At the CHGNet 0.3.0 (machine-learned potential) level, the magnesium cadmium zinc oxide MgCdZnO3 in P3m1 (+1.5% [1-100] uniaxial strain, lateral dimensions fixed) shows a lowest Γ-point phonon frequency excluding acoustic modes (imaginary reported as negative) of 28.64 1/cm.
Experimentally, GeO2 (P42/mnm) has a volume of 9.26 Å³/atom (diffraction). At the PET-OMat-S (machine-learned potential) level, rutile germania in P4_2/mnm shows an average volume per atom of 9.8 Å3/atom.
Measurements on CaTiO3 (orthorhombic perovskite, Pnma) find a smallest direct gap of 3.5 eV (Gamma-Gamma, approximate). According to GW (G₀W₀@PBE), calcium titanium oxide (CaTiO3) in Amm2 has a computed min. direct gap of 4.613 eV.
At the LDA level, Ge5SnN8 in I-4 (remark: doubtful) shows a directionally averaged hole effective mass (harmonic mean) of 1.512 m₀.
According to PBEsol, MgCu6Zn in P4/mmm (-0.8% biaxial strain in the (110) plane) has a density of states within about 0.2 eV of the Fermi energy of 0.291 states/eV per atom, a strain energy per atom of 1.350 meV per atom and a mean in-plane stress σ_∥ (positive = tensile) of -1.934 GPa.
In the lab, Cd0.8Zn0.2Te (alloy, F-43m) shows an optical gap of 1.57 eV (300 K, transmission cut-on energy, optical transmission). At the HSE06@PBE level, the cadmium zinc telluride Cd4ZnTe5 in Imm2 (-3% (001) biaxial strain, out-of-plane dimension fixed) shows a computed min. direct gap of 1.615 eV.
According to r2SCAN, the aluminum tantalum niobium oxide Al2TaNbO8 in Pnc2 (+1.5% (100) biaxial strain, out-of-plane dimension fixed) has a directionally averaged hole effective mass (harmonic mean) of 1.509 m₀, a strain energy per atom of 7.652 meV per atom and a mean in-plane stress σ_∥ (positive = tensile) of 8.396 GPa.
At the rigid-ion Morse (force field) level, the calcium zinc oxide Ca4ZnO5 in I4/mmm shows an average volume per atom of 12.9 Å3/atom.
At the PBEsol level, Ge3Si3N8 in P-6 shows a lowest Γ-point phonon frequency excluding acoustic modes (imaginary reported as negative) of 135.9 1/cm and an ε_∞ (isotropic average) of 4.725.
According to SevenNet-0 (machine-learned potential), the hafnium nickel titanium silicide HfNiTi2Si4 in P4/mmm (remark: doubtful: it relaxed to a cell whose proportions differ from the given one's by over 8%; without LO-TO splitting) has a highest optical phonon frequency at Γ of 292 1/cm.
At the PBEsol level, KCO2 in Pbam (applied [010]–[001] shear of +3%) (remark: doubtful) shows a directionally averaged hole effective mass (harmonic mean) of 2.886 m₀.
According to WC, the Mg-Ag-Cd compound Mg2AgCd in Fm-3m (P = 2 GPa) has a density of states within about 0.2 eV of the Fermi energy of 0.258 states/eV per atom and an average Fermi velocity of 13.22 10⁵ m/s.
At the r2SCAN level, Ta2AlGe in Immm shows an average volume per atom of 16.6 Å3/atom.
At the MACE-MPA-0 (machine-learned potential) level, the calcium cobalt nickel arsenide CaCoNiAs2 in I-4m2 (+2% (110) biaxial strain, out-of-plane dimension fixed) shows a strain energy per atom of 5.456 meV per atom and a mean in-plane stress σ_∥ (positive = tensile) of 2.449 GPa.
According to rSCAN, hexagonal close-packed ruthenium metal (+2.25% (0001) biaxial strain, out-of-plane dimension fixed) has a density of states within about 0.2 eV of the Fermi energy of 0.801 states/eV per atom and an average Fermi velocity of 6.728 10⁵ m/s.
According to PBE, tetragonal molybdenum dioxide (P = 5 GPa) has a density of states within about 0.2 eV of the Fermi energy of 0.321 states/eV per atom, a spin polarization P close to the Fermi level of 60.05 % and a largest atomic spin magnetic moment of 1.744 Bohr magnetons.